Computed values

| crystal | symmetry | case | measured | method | calculated band gap [eV] |
|---|---|---|---|---|---|
| InGa₃N₄ | No. 215 | - | InGa3N4 (alloy, P63mc): band gap = 2.55 eV (film, 105 nm, 295 K, optical transmission) | PBE0 | 2.56 |
| Al₂SeS | No. 187 | - | - | HSE06@PBE | 1.99 |
| titania | No. 194 | - | TiO2 (anatase, I41/amd): band gap = 3.23 eV | rSCAN | 3.95 |
| AlBN₂ | No. 156 | - | - | RPBE | 4.33 |
| Sr₂HfSnO₆ | No. 127 | - | - | HSE06@PBE | 4.70 |
| Cs₂KInI₆ | No. 225 | - | - | GLLB-SC | 2.71 |
| bismuth(III) sulfide | - | free-standing 2D crystal, on the lattice of Bi2Se3 | - | HSE06@PBE | 1.41 |
| Hf₂Ti₂CN₃ | No. 8 | +1.6% biaxial strain in the (001) plane | - | DFT-PBE | 0.00 |
| Pb₃SeO₆ | No. 63 | - | - | DFT-r2SCAN | 2.44 |
| TaPd₃ | No. 221 | - | - | DFT-r2SCAN | 0.00 |
| Ti₄CN₃ | No. 65 | +2% biaxial strain in the (001) plane | - | DFT-PBEsol | 0.00 |
| zinc-blende ZnS | No. 216 | +1.5% uniaxial strain along [111] | unstrained ZnS (zincblende, F-43m): band gap = 3.66 eV (300 K, direct) | HSE06@PBE | 3.31 |
| Sr3Al3Si2TaO14 | P321 | on the lattice of Sr3Ga3Si2TaO14 | - | DFT-HSE06 | 6.27 |
| InGa₂AlAs₄ | No. 8 | - | - | GW (G0W0 from PBE) | 0.94 |
| Sr₂ZrHfO₆ | No. 38 | at 6 GPa | - | HSE06@PBE | 5.43 |
| Pb2CGe | P3m1 | - | - | r2SCAN+D3(BJ) | 0.00 |